Within GGA-PBEsol, Ba2H4Pd (space group No. 139) (remark: without LO-TO splitting) is found to have a maximum zone-center phonon frequency (no LO-TO splitting) of 1728 cm-1.

Within PET-OMat-S (machine-learned potential), Au2Ba2CoO2Se2 (space group No. 139) (with the lattice vectors of Ba2Ag2CoO2Se2) (remark: without LO-TO splitting) is found to have a maximum zone-center phonon frequency (no LO-TO splitting) of 350 cm-1.

Within PET-OMat-S (machine-learned potential), CoCu5 (space group No. 65) (with the lattice vectors of PdCu5) (remark: without LO-TO splitting) is found to have a maximum zone-center phonon frequency (no LO-TO splitting) of 218 cm-1.

Within PET-OMAD-S (machine-learned potential), gallium niobate (space group No. 82) (remark: without LO-TO splitting) is found to have a maximum zone-center phonon frequency (no LO-TO splitting) of 1009 cm-1.

Sc2InAlN4 (space group Pm) (+1% uniaxial strain along [010]) was studied in r²SCAN (remark: without LO-TO splitting), where its maximum zone-center phonon frequency (no LO-TO splitting) equals 674 cm-1.

Within MACE-MPA-0 (machine-learned potential), AuGaS2 (space group No. 122) (remark: without LO-TO splitting) is found to have a maximum zone-center phonon frequency (no LO-TO splitting) of 304 cm-1.

As measured, La2MgO6Sn (P21/c) has a highest zone-centre phonon of 668.6 cm⁻¹ (powder, Raman). Within GGA-PBEsol, La2MgO6Sn (space group No. 148) (remark: without LO-TO splitting) is found to have a maximum zone-center phonon frequency (no LO-TO splitting) of 664 cm-1.

AgPd2W (space group No. 123) (+1.5% equibiaxial strain in (001), other strain components zero) was studied in EAM (force field) (remark: without LO-TO splitting), where its maximum zone-center phonon frequency (no LO-TO splitting) equals 179 cm-1.

Within SevenNet-l3i5 (machine-learned potential), Ag2BaGa2 (space group No. 139) (remark: doubtful: it relaxed to a cell whose proportions differ from the given one's by over 8%; without LO-TO splitting) is found to have a maximum zone-center phonon frequency (no LO-TO splitting) of 130 cm-1.

A15 triniobium tin (space group No. 223) (uniaxial [111] strain of +1%) was studied in GGA-PBEsol (remark: without LO-TO splitting), where its maximum zone-center phonon frequency (no LO-TO splitting) equals 209 cm-1.

Within r2SCAN+D3(BJ), AlBeGaSe4 (space group No. 82) (remark: without LO-TO splitting) is found to have a maximum zone-center phonon frequency (no LO-TO splitting) of 488 cm-1.

Experiment gives unstrained GeO2 (P3121) a highest zone-centre phonon of 960 cm⁻¹ (Raman). Within PET-OMAD-S (machine-learned potential), alpha-quartz germania ((0001)-plane biaxial strain: -3%) (remark: without LO-TO splitting) is found to have a maximum zone-center phonon frequency (no LO-TO splitting) of 891 cm-1.

TiMo2TaSi4 (space group Pmm2) (+3% uniaxial strain along [010], other dimensions held) was studied in GGA-PBEsol (remark: without LO-TO splitting), where its maximum zone-center phonon frequency (no LO-TO splitting) equals 386 cm-1.

Within SevenNet-l3i5 (machine-learned potential), Ba2CuFO2 (space group No. 166) (remark: without LO-TO splitting) is found to have a maximum zone-center phonon frequency (no LO-TO splitting) of 621 cm-1.

BaNb2O6 (space group C2/m) was studied in MACE-MPA-0 (machine-learned potential) (remark: without LO-TO splitting), where its maximum zone-center phonon frequency (no LO-TO splitting) equals 796 cm-1.

Measurements on unstrained InTaO4 (P2/c) find a highest zone-centre phonon of 829 cm⁻¹ (powder, Raman scattering). indium tantalate (space group No. 65) (with the lattice vectors of GaTaO4) was studied in MACE-MPA-0 (machine-learned potential) (remark: without LO-TO splitting), where its maximum zone-center phonon frequency (no LO-TO splitting) equals 912 cm-1.

As measured, unstrained SnO2 (rutile, P42/mnm) has a highest zone-centre phonon of 782 cm⁻¹ (single crystal, B2g). tetragonal rutile stannic oxide (-3.6% equibiaxial strain in (100), other strain components zero) was studied in GGA-PBEsol (remark: without LO-TO splitting), where its maximum zone-center phonon frequency (no LO-TO splitting) equals 802 cm-1.

Within rVV10, S2Se2TaW (space group No. 156) ((0001)-plane biaxial strain: +2%) (remark: without LO-TO splitting) is found to have a maximum zone-center phonon frequency (no LO-TO splitting) of 374 cm-1.

AgAu2Zn (space group No. 225) (under 16 GPa) was studied in HSE06 (remark: without LO-TO splitting), where its maximum zone-center phonon frequency (no LO-TO splitting) equals 189 cm-1.

Experiment gives BaZrO3 (cubic perovskite, Pm-3m) a highest zone-centre phonon of 516 cm⁻¹ (single crystal, infrared reflectivity with Kramers-Kronig analysis). BZO (space group No. 194) was studied in GGA-PBEsol (remark: without LO-TO splitting), where its maximum zone-center phonon frequency (no LO-TO splitting) equals 825 cm-1.

Within r2SCAN+rVV10, HfSSe3Ti (space group No. 156) (under 1.5 GPa) (remark: without LO-TO splitting) is found to have a maximum zone-center phonon frequency (no LO-TO splitting) of 329 cm-1.

Within HSEsol, A15 IrMo3 (under 5 GPa) (remark: without LO-TO splitting) is found to have a maximum zone-center phonon frequency (no LO-TO splitting) of 242 cm-1.

In experiments on ZnS (F-43m), the highest zone-centre phonon is 277 cm⁻¹ (Raman scattering at room temperature). Within r2SCAN+D3(BJ)-ATM, 9R-zinc sulphide (remark: without LO-TO splitting) is found to have a maximum zone-center phonon frequency (no LO-TO splitting) of 344 cm-1.

CoIrSnTi (space group No. 119) was studied in r²SCAN (remark: without LO-TO splitting), where its maximum zone-center phonon frequency (no LO-TO splitting) equals 278 cm-1.